First-principles data

Crystal  Space group  Case  Method  Result  experiment
ZrCuGeAs  P4/nmm  (100) facet, 5.5 Å slab  DFT (LDA)  DOS near EF (about ±0.2 eV) 0.746 states/eV per atom  -
ordered HfS1.5Se0.5  Pm  two-dimensional (2D) nanosheet, 1 monolayer  rVV10  calculated bandgap energy 0.9 eV  -
Na4MgZnCl4Br4  Immm  -  PET-OMat-S (machine-learned potential)  volume 27 Å3/atom  -
Hf3Ta2NbC6  Pmm2  N on the C site (N_{C}) (site 2 of 6), with 16.7% nitrogen  r2SCAN+rVV10  DOS near EF (about ±0.4 eV) 0.271 states/eV per atom  -
MnPdS2  R-3m  (11-20) surface, 6.2 Å film  DFT (r2SCAN)  DOS near EF (about ±0.2 eV) 0.419 states/eV per atom; spin polarisation near the Fermi level 30.27 %; largest local spin magnetic moment μ_spin 3.831 Bohr magnetons  -
Na5HClF3  Cm  -  SevenNet-0+D3(BJ) (machine-learned potential)  enthalpy of formation -2.1 eV per atom  -
MgRhPdZn  F-43m  -  DFT (r2SCAN)  a 6.101 Å; ρ_calc 8.747 g/cm3; mean nearest-neighbour distance 2.642 Å; shortest interatomic distance d_min 2.642 Å  -
GaAl3P2As2  P3m1  neutral Al vacancy (next to 1 As and 3 P), 32-atom cell, from the pure elements  PET-OMat-S (machine-learned potential)  formation enthalpy 4.4 eV  -
Sn  Pa-3  -  DFT-PBEsol  volume 27 Å3/atom  Sn (I41/amd): volume 27.05 Å³/atom (diffraction)
YHOSe  P21/m  (100) facet, 15.4 Å slab  HISS  calculated bandgap energy 3.5 eV  -
ordered InP0.25As0.75  Pm  neutral H in an interstitial position (H_{i}), supercell size: 32 atoms  r2SCAN+D3(BJ)-ATM  calculated widest band gap in the vicinity of the Fermi level 0.410 eV; calculated E_gap (HOMO-LUMO) 0.000 eV  -
LaCoNi  P-6m2  neutral Co-on-Ni antisite, 24-atom cell  DFT-PBEsol  DOS near EF (about ±0.4 eV) 1.083 states/eV per atom; spin polarisation near the Fermi level -10.25 %; total magnetic moment per cell 1.798 Bohr magnetons; largest local spin magnetic moment μ_spin 0.998 Bohr magnetons  -